Simulation summary

We ran DFT (r2SCAN) on A7 Sb (under biaxial strain of +1.5% in the (10-10) plane) and found that its volume is 32.2 Å³ per atom. In the lab, unstrained Sb (R-3m) shows a volume of 30.20 Å³/atom (diffraction).

We ran PET-OMAD-S (machine-learned potential) on CaAg3Ga2 [Cmmm] and found that its volume is 18.9 Å³ per atom.

When GeC [R-3m] (under biaxial strain of -1.5% in the (0001) plane) is calculated with SCAN+rVV10, the volume is 11.9 Å³ per atom.

We ran DFT (PBEsol) on RuB [P6_3/mmc] and found that its volume is 9.9 Å³ per atom.

When TiIrPt2 [P4/mmm] is calculated with DFT (PBEsol), the volume is 14.5 Å³ per atom.

We ran DFT (PBEsol) on YAuSO [Cm] and found that its volume is 20.0 Å³ per atom.

We ran r2SCAN+rVV10+SOC on TaRhPt2 [P4/mmm] and found that its volume is 15.0 Å³ per atom.

We ran r2SCAN+SOC on Pd4Zn3Al [I4/mmm] and found that its volume is 14.0 Å³ per atom.

When ordered AlAs0.75Sb0.25 [R3m] is calculated with DFT-LDA, the volume is 23.8 Å³ per atom.

We ran DFT (PBEsol) on MgTi2O5 [Cmcm] and found that its volume is 13.1 Å³ per atom. In experiments on MgTi2O5 (Cmcm), the volume is 11.37 Å³/atom (diffraction).

We ran MACE-MPA-0 (machine-learned potential) on ScIn3 [I4/mmm] and found that its volume is 23.4 Å³ per atom. As measured, ScIn3 (Pm-3m) has a volume of 22.18 Å³/atom (diffraction).

We ran PET-MAD-S 1.6 (machine-learned potential) on Al5P4As [Imm2] (at 8 GPa) and found that its volume is 19.2 Å³ per atom.

We ran PET-MAD-S 1.6 (machine-learned potential) on ordered Cd0.75Zn0.25Te [P-4m2] and found that its volume is 33.4 Å³ per atom.

When HfMo4Se9Te [P3m1] is calculated with optB88-vdW, the volume is 22.5 Å³ per atom.

We ran r2SCAN+SOC on WRu3Si4 [R3] and found that its volume is 13.3 Å³ per atom.

We ran DFT-LDA on SrRu2GeP [I4mm] and found that its volume is 17.5 Å³ per atom.